DFT results

Pt₃YSi₂ [P6/mmm]
functional: r2SCAN
volume: 16.9 Å³ per atom

WTa₂Te [P4/nmm]
functional: PBE
volume: 20.7 Å³ per atom

KIF₂ [R-3m]
functional: PBE
volume: 27.6 Å³ per atom

AlSb₂Te₂Br₅ [P-1]
functional: r²SCAN+D4
volume: 36.3 Å³ per atom

FeMnSm₂O₆ [P2₁/c]
functional: r2SCAN
volume: 11.7 Å³ per atom

CuCsO [Cmcm]
functional: r2SCAN
volume: 26.1 Å³ per atom
experiment: volume 25.60 Å³/atom (diffraction)

Zn(OH)2·H2O [P21]
functional: r²SCAN+rVV10
volume: 7.4 Å³ per atom

IrNiBa₂O₆ [P6₃mc]
functional: r²SCAN+U
volume: 13.7 Å³ per atom